| Compound | Space group | Functional | Remark | Volume per atom [Å^3/atom] | experimental value |
|---|---|---|---|---|---|
| RhPt2Cu2Ni3 | C2/m | r2SCAN+rVV10 | - | 12 | - |
| ordered Ba0.5Sr0.5Au2AlSn | Imma | r2SCAN | - | 24 | - |
| MgHfNi | P-62m | PBEsol | - | 17 | - |
| La2AuAl6Ge4 | R-3m | PBEsol | - | 21 | - |
| TaRh2 | Cmmm | r2SCAN | - | 15 | - |
| CdZn4O5 | I4/mmm | PBEsol | doubtful: it relaxed to a cell whose proportions differ from the given one's by over 8% | 11 | - |
| Ag3Zn3Al | P6_3/m | PBEsol | - | 15 | - |
| Rb2LiTiCl6 | P-3m1 | PBEsol | - | 25 | - |
| TiNbRuAl5 | P4/mmm | r2SCAN | - | 15 | - |
| ThOsSi3 | I4mm | SevenNet-l3i5 (machine-learned potential) | - | 18 | - |
| ordered GeS1.5Se0.25Te0.25 | R3m | r2SCAN | - | 21 | - |
| platinum disulphide | P6_3mc | PET-OMat-S+D3(BJ) (machine-learned potential) | - | 18 | PtS2 (P-3m1): volume = 18.26 Å³/atom (diffraction) |
| Ti8InPbSn2 | Imm2 | r2SCAN | - | 18 | - |
| K2BrClF2 | Fmm2 | HSE06 | - | 24 | - |
| Co2Ti3Ge4 | C2/m | r2SCAN | - | 15 | - |
| B4 zinc monoxide | - | B1WC | - | 12 | volume = 11.90 Å³/atom (293 K, diffraction) |